Task: estimate the DFT-PBEsol result for CNb2S MAX phase.
Answer: lattice constant a 3.270 Å and lattice constant c 11.56 Å
Experimentally, it has a = 3.278, c = 11.49 Å (powder XRD).

Task: estimate the DFT-r2SCAN result for tetragonal MoNb2Zn (No. 123).
Answer: lattice constant a 3.281 Å and lattice constant c 6.091 Å